First-principles data

Compound, Space group, Method, Mean atomic volume [Å³/atom], measured
CdSeO4, Pmn21, DFT-r2SCAN, 13.5, -
orthorhombic WHf3C4, Cmmm, DFT-r2SCAN, 11.8, -
tetragonal PbPd2Y5, I4/mcm, DFT-r2SCAN, 26.2, -
cubic PtLi2Sb, F-43m, DFT-r2SCAN, 15.7, -
monoclinic AlNa3Te3, C2/c, r2SCAN+rVV10, 32.2, AlNa3Te3 (P21/c): volume = 31.50 Å³/atom (diffraction)
tetragonal Ga8RhTi2, P4/mmm, DFT-r2SCAN, 15.7, -
trigonal Cu2YLiP2, P-3m1, DFT-r2SCAN, 14.9, -
rhombohedral MgLiF3, R3c, DFT-r2SCAN, 9.9, -
monoclinic Be3BaSe4, C2/m, r2SCAN+rVV10, 22.1, -
hexagonal ZnRh6SmAs3, P-6m2, DFT-r2SCAN, 15.5, -
rhombohedral BiTlO3, R3c, DFT-r2SCAN, 15.6, -
Zr2FeCo, Fm-3m, DFT-r2SCAN, 16.4, -
rhombohedral Nb2CuLiS4, R-3m, DFT-r2SCAN, 16.9, -
hexagonal AlHf5Ge3, P63/mcm, DFT-r2SCAN, 18.4, -
triclinic TiInSBr5, P-1, r2SCAN+rVV10, 28.5, -
orthorhombic CdLuKTe3, Cmcm, r2SCAN+rVV10, 33.0, -
monoclinic Ru4SiP, P21/m, DFT-r2SCAN, 13.2, -
tetragonal Sn2Cu2Th, P4/nmm, r2SCAN+rVV10, 20.5, -
rocksalt YTe, Fm-3m, DFT-r2SCAN, 29.3, volume = 28.57 Å³/atom (diffraction)
RhCu2Be2, P2/m, DFT-r2SCAN, 10.4, -
CrB-type IrTh, -, DFT-PBE, 23.6, -
tetragonal PdRb2Br4, I4/mmm, r2SCAN+rVV10, 36.0, -
orthorhombic PdCs2P2, Cmcm, r2SCAN+rVV10, 31.1, -
cubic Cs2ICl, Fm-3m, r2SCAN+rVV10, 41.1, -